Calculated properties

compound; space group; case; measured; method; volume [Å³/atom]
Pt4La4Sb3As; Imm2; -; -; HSE; 24.5
ZnAl2GeO6; R3; -; -; rigid-ion Morse (force field); 9.0
Au5Sr; F-43m; -; Au5Sr (P6/mmm): volume = 21.10 Å³/atom (diffraction); vdW-DF3-opt1; 20.2
AlLuO3; Imma; -; -; PET-OMAD-S (machine-learned potential); 10.0
Au2Br3Cl; Pm; under an applied pressure of 4 GPa; -; HSE06+D3(BJ); 22.2
CsRbAgCl7; I-4m2; -; -; TM; 29.1
TiCuAl4; P3m1; -; -; EAM (force field); 16.2
InKC2O6; R-3; +0.8% biaxial strain parallel to (0001); -; PET-MAD-S 1.6 (machine-learned potential); 13.2
Pt4Pd6LiAu; I4/mmm; -; -; GGA-PBEsol; 14.7
Zn2CaP2; P-3m1; uniaxially strained by +1.5% along [11-20]; unstrained Zn2CaP2 (P-3m1): volume = 19.31 Å³/atom (diffraction); PET-MAD-S 1.6 (machine-learned potential); 19.2
YNi3Au2; P6/mmm; -; -; r²SCAN+rVV10; 15.8
Ga2Al2P3Sb; R3m; -; -; MACE-MPA-0 (machine-learned potential); 22.8
NbInF6; Fm-3m; -; -; AM05; 25.6
AgAuZrMg; F-43m; -; -; MS-PBEl; 18.7
RuPb2; I4/mcm; at 6 GPa; -; r²SCAN; 20.7
PbIr; P63/mmc; -; volume = 19.21 Å³/atom (diffraction); r²SCAN; 21.0